[WC] potassium silver chloride K₂AgCl₃ (space group P3̄m1, no. 164): calculated bandgap = 2.7 eV
[HSE06] SrMnO3 (space group Pm-3m), at 4.5 GPa: calculated bandgap = 0.6 eV; vs observed: SrMnO3 (4H hexagonal perovskite, P63/mmc): band gap = 2.5 eV (film, UV-Vis transmission)
[HSE06@PBE] tantalum dioxybromide (space group P4/mmm, no. 123): calculated bandgap = 3.0 eV
[PBEsol] CoS2 (space group Pa-3), at 3 GPa: calculated bandgap = 0.0 eV; vs observed: CoS2 (Pa-3) at ambient pressure: band gap = 0 eV (a metal, no gap)
[PBEsol] Fe3P (space group I-4), +1% uniaxial strain along [001], other dimensions held: calculated bandgap = 0.0 eV
[PBEsol] TaNbC (space group P3m1), +3% biaxial strain in the (11-20) plane, other dimensions held: calculated bandgap = 0.0 eV
[LDA] nickel disilicide (space group Fm3̄m, no. 225), -2% strain applied along the [110] axis: calculated bandgap = 0.0 eV
[PBE] GeSb₂Se₂Te₂, two-dimensional (2D) nanosheet, in-plane ε_xx = ε_yy = +1.5%: calculated bandgap = 0.4 eV
[vdW-DF-C09] cadmium tin sulfide CdSn₄S₅ (space group I4/mmm, no. 139), +1.5% biaxial strain parallel to (001), zero out-of-plane strain: calculated bandgap = 0.0 eV
[PBE+D3(BJ)] rubidium potassium chloride RbKCl₂ (space group P4/mmm, no. 123): calculated bandgap = 5.0 eV
[GW (G0W0 from PBEsol)] GeZrN₂ (space group R3̄m, no. 166): calculated bandgap = 0.4 eV
[r2SCAN] ThIrZn intermetallic (space group P6̄2m, no. 189): calculated bandgap = 0.0 eV
[PBE] copper aluminum gallium sulfide Cu₂AlGaS₄ (space group I4̄, no. 82): calculated bandgap = 1.1 eV
[PBE0] barium antimonate (space group P3̄1m, no. 162), (0001) plane strained biaxially by +1.2%: calculated bandgap = 5.0 eV
[PBE+D3] B1 indium nitride, Pmmn before relaxation: calculated bandgap = 0.0 eV; vs observed: InN (P63mc): band gap = 0.69 eV
[RPBE] scandium indium gallium oxide Sc₂In₃Ga₃O₁₂ (space group R3, no. 146), in the Sc₂Al₃In₃O₁₂ lattice: calculated bandgap = 3.1 eV
[WC] SrNaIn2 (space group Fm-3m), -0.8% uniaxial strain along [110]: calculated bandgap = 0.0 eV
[PBE] SnBiSbTe₄, two-dimensional (2D) nanosheet: calculated bandgap = 0.7 eV
[RPBE] PdCuSn₂ intermetallic (space group Pnnm, no. 58): calculated bandgap = 0.0 eV
[LDA] CrSSe (space group P3m1, no. 156), (0001) plane strained biaxially by -4.5%: calculated bandgap = 0.0 eV
[vdW-DF-C09] SbSeS (space group C2/m): calculated bandgap = 0.6 eV
[PBE0] HgZn5S6 (space group P3m1): calculated bandgap = 2.6 eV
[PBE] CoCuIn3 (space group P3m1), -1% biaxial strain in the (11-20) plane: calculated bandgap = 0.0 eV
[rev-vdW-DF2] PdWS₃Se (space group P3m1, no. 156), under an applied pressure of 1.5 GPa: calculated bandgap = 0.0 eV
[HSE06@PBE] cesium potassium telluride CsKTe (space group F4̄3m, no. 216): calculated bandgap = 2.7 eV
[vdW-DF] titanium molybdenum selenide TiMoSe₄ (space group P6̄m2, no. 187), under an applied pressure of 6 GPa: calculated bandgap = 0.0 eV
[rev-vdW-DF2] SnGe3Se2Te2 (space group Pm), -3% biaxial strain in the (001) plane: calculated bandgap = 0.0 eV
[HSE06@PBE] CsSr₂AsCl₂ (space group P6̄m2, no. 187): calculated bandgap = 1.2 eV
[PBE] strontium tin zirconium oxide Sr₂SnZrO₆ (space group Pmm2, no. 25): calculated bandgap = 2.6 eV
[HSE06] MgSnN2 (space group P3m1), at 16 GPa: calculated bandgap = 1.2 eV; vs observed: MgSnN2 (alloy, Fm-3m) at ambient pressure: band gap = 2.3 eV
[LDA] WMoGe₂Si₂ (space group P4/mmm, no. 123): calculated bandgap = 0.0 eV
[WC] barium strontium titanium oxide Ba₂SrTi₃O₉ (space group Amm2, no. 38), +2.4% biaxial strain parallel to (001), zero out-of-plane strain: calculated bandgap = 2.1 eV